First-principles data

Within r2SCANh, Pb5ZnSTe5 (space group P3m1) is found to have a calculated bandgap of 1.16 eV.
MgZnSe$_{2}$ (space group No. 8) was studied in DFT-LDA, where its calculated bandgap equals 1.40 eV.
In experiments on unstrained CdTiO3 (Pnma), the band gap is 2.8 eV (powder, diffuse reflectance). Within evGW0@r2SCAN, CdTiO3 (space group Pnma) (+0.8% uniaxial strain along [001]) is found to have a calculated bandgap of 3.87 eV.
Within GGA-PBEsol, K$_{3}$NbO$_{2}$SeS (space group No. 35) is found to have a calculated bandgap of 2.91 eV.
AgAu2In (space group Cmc21) was studied in HSE06 hybrid DFT, where its calculated bandgap equals 0.00 eV.
methane (CH$_{4}$) (space group No. 217) (at 1 GPa) was studied in r2SCANh, where its calculated bandgap equals 9.49 eV.
Within HSE06 hybrid DFT, SrAu$_{4}$Sb$_{4}$ (space group No. 87) is found to have a calculated bandgap of 0.00 eV.
As measured, PbS (phase not stated) has a band gap of 0.41 eV (bulk value). lead sulphide (PbS) (space group No. 38) was studied in HSE06 hybrid DFT, where its calculated bandgap equals 0.68 eV.
Y2ReRu2 (space group Immm) was studied in GGA-PBEsol, where its calculated bandgap equals 0.00 eV.
Sc$_{3}$GaAl$_{2}$N$_{6}$ (space group No. 8) was studied in GGA-PBEsol, where its calculated bandgap equals 2.11 eV.
Within HSE06 hybrid DFT, NiPd2Sn4 (space group Cm) (-1.5% biaxial strain in the (010) plane) is found to have a calculated bandgap of 0.00 eV.
InSiTe$_{3}$ (space group No. 162) (-0.5% biaxial strain in the (0001) plane) was studied in r2SCAN+D4, where its calculated bandgap equals 0.73 eV.